Simulation summary

Within HSE06 hybrid DFT, a sheet of MnPTe3 is found to have a net spin moment of 0.20 μB/atom.
Within optB86b-vdW, Cu2MnSnS4 (I-42m) (on the lattice of Cu2MnSnSe4) is found to have a net spin moment of 0.62 μB/atom. Experiment gives unstrained Cu2MnSnS4 (I-42m) a saturation moment per atom of 0.5875 μB (in a saturating field, 1.4 K, vibrating-sample magnetometry).
beta-FeB (Pnma) was studied in BLYP, where its net spin moment equals 0.56 μB/atom. When it is measured, the saturation moment per atom is 0.56 μB (extrapolated to 0 K).
Within DFT (PBE), orthorhombic Fe$_3$Ni$_2$ (Immm) is found to have a net spin moment of 1.80 μB/atom. When Fe0.6Ni0.4 (alloy, Fm-3m) is measured, the saturation moment per atom is 1.82 μB.
Within DFT (PBEsol), rhombohedral CoPd (R-3m) (-1.5% axial strain in the [0001] direction) is found to have a net spin moment of 1.08 μB/atom. In the lab, unstrained CoPd (alloy, Fm-3m) shows a saturation moment per atom of 1.165 μB (magnetic induction).
trigonal Mn$_2$BiCl (P3m1) (under an applied pressure of 1.5 GPa) was studied in PBEsol+U, where its net spin moment equals 0.00 μB/atom.
Within WC, cubic La$_2$FeAlO$_6$ (Fm-3m) (remark: not the ground state) is found to have a net spin moment of 0.34 μB/atom.
hexagonal TiTa$_8$AlC$_6$ (P-6m2) ((0001) biaxial strain, ε = +2.4%) was studied in DFT (PBEsol), where its net spin moment equals 0.00 μB/atom.
tetragonal LaFe$_9$Ga$_4$B (I4/mcm) was studied in DFT (PBE), where its net spin moment equals 1.10 μB/atom.
Within PW91, hexagonal MoReTe$_4$ (P-6m2) is found to have a net spin moment of 0.05 μB/atom.
AgCrSeTe (R3m) was studied in DFT (PBEsol), where its net spin moment equals 0.75 μB/atom.
Na3MnCPO7 (P21/m) (-0.8% uniaxial strain along [010]) was studied in mBJ, where its net spin moment equals 0.38 μB/atom.